DFT results

[PBE] cubic PbTiO3 (Pm-3m): mean atomic volume = 12.5 Å3/atom [experimental value: PbTiO3 (P4mm): volume 12.62 Å³/atom (298 K, diffraction)]